With PET-MAD-S 1.6 (machine-learned potential), we obtain for ZnTe (under biaxial strain of -1% in the (001) plane) an average κL at room temperature of 30.96 W m-1 K-1, a lattice thermal conductivity κ⊥ (normal to c) at room temperature of 30.80 W m-1 K-1, a κL along the c axis at room temperature of 31.28 W m-1 K-1 and a mean κ_lat of the monoisotopic crystal at room temperature of 32.64 W m-1 K-1. Experiment gives unstrained ZnTe (F-43m) a thermal conductivity of 0.18 W/(cm K) (300 K, lattice part). Experiment gives unstrained ZnTe (cubic, F-43m) a thermal conductivity of 0.18 W/(cm K) (300 K).
Calculations on AlGa₂Sb₃ in I4̄m2 (uniaxially strained by +1.2% along [100]) with PET-OMat-S (machine-learned potential) yield an average κL at room temperature of 26.34 W m-1 K-1, a lattice thermal conductivity κ⊥ (normal to c) at room temperature of 28.34 W m-1 K-1 and a mean κ_lat of the monoisotopic crystal at room temperature of 26.75 W m-1 K-1.
Calculations on GaAl2N3 in P-3m1 (+2.4% shear strain between [0001] and [1-100]) with PET-OMAD-S (machine-learned potential) yield an average κL at room temperature of 16.46 W m-1 K-1, a lattice thermal conductivity κ⊥ (normal to c) at room temperature of 17.28 W m-1 K-1, a κL along the c axis at room temperature of 14.82 W m-1 K-1 and a mean κ_lat of the monoisotopic crystal at room temperature of 16.56 W m-1 K-1.
With PET-OMat-S+D3(BJ) (machine-learned potential), we obtain for Cd₃SSe₂ in Cmc2₁ an average κL at room temperature of 5.368 W m-1 K-1 and a mean κ_lat of the monoisotopic crystal at room temperature of 5.521 W m-1 K-1.
With rev-vdW-DF2, we obtain for r-BN in R3m (remark: doubtful: two programs disagree under rev-vdW-DF2) an average κL at room temperature of 246.4 W m-1 K-1, a lattice thermal conductivity κ⊥ (normal to c) at room temperature of 365.4 W m-1 K-1 and a κL along the c axis at room temperature of 8.390 W m-1 K-1. In the lab, BN (cubic, F-43m) shows a thermal conductivity of 6 W/(cm K) (polycrystal). In the lab, BN (hexagonal, P63/mmc) shows a thermal conductivity of 400 W/(m K) (in the basal plane) and a thermal conductivity of 1.7 W/(m K) (polycrystal, along c, 298 K, pyrolytic BN, textured).
Calculations on GeSiO₄ in Cmmm (external pressure of 8 GPa) with PET-OMAD-S (machine-learned potential) yield an average κL at room temperature of 61.26 W m-1 K-1 and a mean κ_lat of the monoisotopic crystal at room temperature of 65.00 W m-1 K-1.
With DFT (r2SCAN), we obtain for BiNaS₂ in R3m an average κL at room temperature of 1.865 W m-1 K-1, a lattice thermal conductivity κ⊥ (normal to c) at room temperature of 2.237 W m-1 K-1, a κL along the c axis at room temperature of 1.121 W m-1 K-1 and a mean κ_lat of the monoisotopic crystal at room temperature of 1.865 W m-1 K-1.
With DFT-PBEsol, we obtain for Pb₅S₄Se in C2/m (remark: doubtful) an average κL at room temperature of 1.573 W m-1 K-1 and a mean κ_lat of the monoisotopic crystal at room temperature of 1.574 W m-1 K-1.
With PET-OMat-S (machine-learned potential), we obtain for zinc-blende GaN in F4̄3m (under biaxial strain of +1% in the (110) plane) an average κL at room temperature of 163.5 W m-1 K-1 and a mean κ_lat of the monoisotopic crystal at room temperature of 229.4 W m-1 K-1. In experiments on unstrained GaN (phase not stated), the thermal conductivity is 2.1 W/(cm K) (298 K, high-quality single crystal).
Calculations on GaBNP in P3m1 with PET-MAD-S 1.6 (machine-learned potential) yield an average κL at room temperature of 123.2 W m-1 K-1, a lattice thermal conductivity κ⊥ (normal to c) at room temperature of 144.3 W m-1 K-1, a κL along the c axis at room temperature of 81.03 W m-1 K-1 and a mean κ_lat of the monoisotopic crystal at room temperature of 131.8 W m-1 K-1.
Calculations on GaSb (under biaxial strain of +1.5% in the (110) plane) with PET-OMat-S+D3(BJ) (machine-learned potential) yield an average κL at room temperature of 24.68 W m-1 K-1 and a mean κ_lat of the monoisotopic crystal at room temperature of 25.30 W m-1 K-1. Experiment gives unstrained GaSb (zincblende, F-43m) a thermal conductivity of 0.32 W/(cm K) (single crystal, 300 K).
Calculations on TiGeO₄ in Cmmm (external pressure of 5 GPa) with DFT-PBEsol (remark: doubtful: two programs disagree under PBEsol) yield an average κL at room temperature of 22.49 W m-1 K-1 and a mean κ_lat of the monoisotopic crystal at room temperature of 22.93 W m-1 K-1.
With PET-OMAD-S (machine-learned potential), we obtain for ZnS in P3m1 an average κL at room temperature of 31.57 W m-1 K-1, a lattice thermal conductivity κ⊥ (normal to c) at room temperature of 33.10 W m-1 K-1, a κL along the c axis at room temperature of 28.50 W m-1 K-1 and a mean κ_lat of the monoisotopic crystal at room temperature of 35.43 W m-1 K-1. In experiments on ZnS (F-43m), the thermal conductivity is 27 W/(m K) (m-ZnS grade). In experiments on ZnS (phase not stated), the thermal conductivity is 27 W/(m K) (grade ZnS(m)). In experiments on ZnS (wurtzite, P63mc), the thermal conductivity is 27 W/(m K) (in the basal plane).
With PET-MAD-S 1.6+D3(BJ) (machine-learned potential), we obtain for Ga₂ZnGeN₄ in I4̄2m an average κL at room temperature of 93.97 W m-1 K-1, a lattice thermal conductivity κ⊥ (normal to c) at room temperature of 93.68 W m-1 K-1, a κL along the c axis at room temperature of 94.54 W m-1 K-1 and a mean κ_lat of the monoisotopic crystal at room temperature of 106.1 W m-1 K-1.
With DFT (r2SCAN), we obtain for Li₆PO₅I in F4̄3m an average κL at room temperature of 4.653 W m-1 K-1 and a mean κ_lat of the monoisotopic crystal at room temperature of 4.675 W m-1 K-1.
Calculations on rock-salt ZnO in Fm3̄m with DFT-PBEsol (remark: doubtful) yield an average κL at room temperature of 9.630 W m-1 K-1 and a mean κ_lat of the monoisotopic crystal at room temperature of 9.757 W m-1 K-1. In the lab, ZnO (P63mc) shows a thermal conductivity of 60 W/(m K) (300 K).